1. ZrN (zirconium(III) nitride) in P63/mmc: r²SCAN calculated density 6.965 g cm⁻³, nearest-neighbor distance averaged over all atoms 2.326 angstrom, lattice parameter along the a axis 3.207 angstrom, c 5.633 angstrom, mean distance d_avg of the 6 nearest atoms from the N site 2.326 angstrom [experiment: ZrN (NaCl type, Fm-3m): density = 7.349 g/cm³ (X-ray density)]
2. MgLi2Sb2O7 in I4/mmm, under an applied pressure of 12 GPa: GGA-PBE theoretical minimum direct band gap 2.288 eV
3. MoTaB4 in Pmmm: r²SCAN (remark: doubtful: it includes the strain energy of another functional's geometry) enthalpy of formation -0.5 eV atom⁻¹
4. Cd2PbS3 in Cc, ordered, space group P1: RPBE configurational energy (Imm2 ordering taken as zero) 0.035 meV per atom
5. AlGaIn2S6 in P-6m2: HSE06@PBE theoretical energy gap 1.0 eV
6. LuScO2I2 in P4mm: HSE theoretical energy gap 3.0 eV
7. NbWCo6 in P-6m2, spins alternating (0001) planes: GGA-PBE average volume per atom 12 Å^3/atom
8. Zn2HfSnO6 in R3: GGA-PBE theoretical minimum direct band gap 2.748 eV
9. PrRu3B2 in P6/mmm: GGA-PBEsol lattice parameter along the a axis 5.477 angstrom, c 2.952 angstrom, calculated density 10.08 g cm⁻³, nearest-neighbor distance averaged over all atoms 2.295 angstrom, smallest first-neighbour distance of ruthenium 2.163 angstrom, longest Ru–neighbour distance in the first coordination sphere 2.163 angstrom [experiment: a = 5.532, c = 3.015 Å (diffraction)]
10. Hf3S4Se2 in P-3m1, +2% equibiaxial strain in (0001): PBE+D3(BJ) (remark: without LO-TO splitting) highest optical phonon frequency at Γ 314 cm-1
11. InAl3C3 in P-6m2, +1.5% uniaxial strain along [1-100], other dimensions held: MACE-MPA-0 (machine-learned potential) E(ε) − E(0) 2.375 meV per atom, σ (uniaxial, tension positive) 3.669 GPa
12. Cd2SeTe in P3m1: RPBE average volume per atom 34 Å^3/atom
13. In2Te5 (diindium pentatelluride) in I4/m: PW91 average volume per atom 36 Å^3/atom [experiment: In2Te5 (C2/c): volume = 35.19 Å³/atom (diffraction)]
14. PbBi2NiO6 in R3: GGA-PBEsol (remark: doubtful) electron band mass 1.46 m_0
15. SnCu2Ag in F-43m: GGA-PBE enthalpy of formation 0.1 eV atom⁻¹
16. β-trisilicon tetranitride, P63/m starting geometry: HSE06@PBE theoretical energy gap 5.8 eV [experiment: Si3N4 (amorphous): band gap = 4.8 eV (photoelectron spectroscopy)]
17. TaWMoN3 in P3m1, -1% biaxial strain in the (0001) plane: GGA-PBE lattice parameter along the a axis 2.878 angstrom, c 8.692 angstrom, calculated density 13.39 g cm⁻³, nearest-neighbor distance averaged over all atoms 2.189 angstrom, smallest first-neighbour distance of molybdenum 2.216 angstrom, longest Mo–neighbour distance in the first coordination sphere 2.228 angstrom
18. Ga2PdLi in Fm-3m: GGA-PBEsol lattice parameter along the a axis 6.094 angstrom, calculated density 7.418 g cm⁻³, nearest-neighbor distance averaged over all atoms 2.639 angstrom [experiment: a = 6.055 Å (diffraction)]
19. rock-salt titanium(IV) carbide, +1% equibiaxial strain in (111): MEAM (force field) E(ε) − E(0) 2.978 meV per atom, mean in-plane stress (negative in compression) 4.353 GPa
20. SrTiO3 (strontium titanium trioxide) in I4/mcm, using the SrZrO3 cell parameters: r²SCAN (remark: doubtful) hole conductivity effective mass (directional harmonic mean) 1.348 m_0
21. 2H-aluminum monophosphide: GFN1-xTB (tight binding) average volume per atom 22 Å^3/atom
22. MoW3Si8 in P2/m: PET-OMat-S (machine-learned potential) enthalpy of formation -0.4 eV atom⁻¹
23. SnTiS4, sheet: GGA-PBE ionization potential 6.4 eV
24. LaCoO3 (lanthanum cobaltate) in Imma, -1.5% equibiaxial strain in (010): CHGNet 0.3.0 (machine-learned potential) average volume per atom 12 Å^3/atom [experiment: unstrained LaCoO3 (Pm-3m): volume = 11.15 Å³/atom (diffraction)]